First-principles data

chalcopyrite AgAlTe2
functional: BLYP
volume per atom: 33 Å³/atom
measured: volume 29.31 Å³/atom (diffraction)

C15 NbCr2 (Fd-3m)
functional: MS2
elastic stiffness coefficient c33: 275 GPa
elastic stiffness coefficient c44: 63.3 GPa
elastic stiffness coefficient c66: 63.3 GPa

Ba(IO3)2·H2O (C2/c, #15)
functional: r²SCAN+rVV10
energy of cohesion: 3.65 eV/atom

Hf2SnC MAX phase (P63/mmc)
functional: r²SCAN+rVV10
effective isotropic shear modulus μ: 96.3 GPa
isotropic Young's modulus: 238 GPa
orientation-averaged Poisson's ratio: 0.238
elastic stiffness coefficient c11: 265 GPa
elastic stiffness coefficient c12: 67.5 GPa
elastic stiffness coefficient c13: 109 GPa
measured: Young's modulus 237 GPa (211 MAX phase)